We ran RPBE on β-GaAlO3 and found that its volume is 10.7 Å³ per atom.

We ran DFT (PBE) on Ba2ScNbO6 in P4/mmm (+0.5% uniaxial strain along [110]) and found that its volume is 14.4 Å³ per atom.

When In2AlN3 in I-4m2 is calculated with DFT (r2SCAN), the calculated smallest direct gap is 0.867 eV.

We ran DFT (PBEsol) on Ga2BP3 in Imm2 (+3% equibiaxial strain in (001)) (remark: doubtful) and found that its mean electronic relative permittivity is 11.12 and its long-wavelength refractive index (mean over directions) is 3.334.

We ran PET-OMAD-S+D3(BJ) (machine-learned potential) on InGaAs2 in R3m (-4.5% equibiaxial strain in (0001)) and found that its volume is 23.2 Å³ per atom.

When Al2S3 in R-3c is calculated with DFT (LDA), the mean electron mass is 0.44 electron masses.

When HfMoN2 in P-3m1 is calculated with DFT (LDA), the volume is 10.4 Å³ per atom.

We ran MACE-MPA-0 (machine-learned potential) on Ag2In2TeSe3 in Fmm2 and found that its volume is 30.5 Å³ per atom.

We ran DFT (PBEsol) on MgZnSi2O6 in Cm (in the MgZnGe2O6 lattice) and found that its mean electron mass is 0.32 electron masses.

We ran vdW-DF on manganese telluride in P63/mmc (external pressure of 0.5 GPa) and found that its net moment is 0.00 μB per atom.

When LaGaCuS4 in I4mm (external pressure of 15 GPa) is calculated with MACE-MPA-0 (machine-learned potential), the volume is 17.0 Å³ per atom.

When TlInBi2F8 in Cm (+0.5% uniaxial deformation along [100]) is calculated with DFT (PBE), the volume is 22.4 Å³ per atom.

We ran DFT (PBE) on Na2FeCdAs2 in P-4m2 (ferromagnetic) and found that its calculated band gap is 0.00 eV.

We ran DFT (LDA) on tin monoxide in Pmn21 (-3% equibiaxial strain in (010)) and found that its mean electron mass is 0.26 electron masses.

When FeNi3Si2 in P-3m1 (at 12 GPa) is calculated with DFT (PBE), the calculated band gap is 0.00 eV.

We ran MACE-MPA-0 (machine-learned potential) on B-tantalum pentoxide and found that its volume is 12.4 Å³ per atom. As measured, Ta2O5 (Pmmm) has a volume of 12.73 Å³/atom (diffraction).

We ran DFT (r2SCAN) on Li2MgPb in P63/mmc (+2.4% biaxial strain in the (10-10) plane, other dimensions held) and found that its energy relative to the unstrained cell is 5.239 meV/atom and its mean in-plane stress, positive in tension is 1.459 GPa.

When Ruddlesden-Popper Sr2ZrO4 in I4/mmm is calculated with DFT (PBEsol), the volume is 15.2 Å³ per atom.

When SnPt3 in Pm-3m (on the lattice of VPt3) is calculated with DFT (PBE), the lowest optical phonon at the zone centre (negative if imaginary) is 119.9 cm⁻¹.

We ran SCAN on MnFe in P-6m2 and found that its volume is 10.1 Å³ per atom.

We ran PET-OMat-S (machine-learned potential) on collapsed tetragonal Ca122 (-0.8% equibiaxial strain in (110)) (remark: without LO-TO splitting) and found that its top optical phonon is 315 cm⁻¹.

When Li7Ge2 in Cmmm (on the lattice of Li7Sn2) is calculated with AM05, the density of states within about 0.4 eV of the Fermi level is 0.177 states/eV per atom.

We ran DFT (r2SCAN) on aluminum nitride (-0.75% equibiaxial strain in (0001)) and found that its strain normal to the (0001) plane is 0.403 %.

We ran MACE-MPA-0 (machine-learned potential) on NaLiTa2O6 in R3 and found that its volume is 11.7 Å³ per atom.

When germanium tetrabromide in P21/c (+1.5% equibiaxial strain in (001)) is calculated with r2SCAN+D3(BJ), the longest distance from Ge to its first shell of neighbours is 2.284 Å and the strain normal to the (001) plane is -0.793 %.

When Mg3Li2Au in P-3m1 (-1.5% equibiaxial strain in (10-10)) is calculated with DFT (PBEsol), the volume is 17.5 Å³ per atom.

When In4Ga2P3As3 in Cm (+1% uniaxial deformation along [001]) is calculated with PET-OMat-S (machine-learned potential), the volume is 26.1 Å³ per atom.

We ran DFT (PBEsol) on sinoite (disilicon dinitride oxide) and found that its longest distance from Si to its first shell of neighbours is 1.734 Å.

We ran DFT (LDA) on simple cubic bismuth and found that its density of states within about 0.2 eV of the Fermi level is 0.550 states/eV per atom and its mean Fermi velocity is 16.76 10⁵ m/s.

When Sr2HfZrO6 in P4/mmm (on the lattice of Sr2HfTiO6) is calculated with DFT (PBE), the mean electron mass is 0.47 electron masses.

When RuNi2Pb in Fm-3m is calculated with vdW-DF, the density of states within about 0.2 eV of the Fermi level is 1.590 states/eV per atom and the mean Fermi velocity is 1.509 10⁵ m/s.

When SiGe in I-4m2 is calculated with DFT (PBE), the energy of formation is 0.32 eV per atom.